Calculated properties

TiWN (No. 160) | SevenNet-l3i5 (machine-learned potential) | volume: 12 Å³ per atom
zinc-blende ZnS (F-43m) | PBE+D3(BJ) | volume: 19 Å³ per atom; vs observed: volume = 20.51 Å³/atom (diffraction)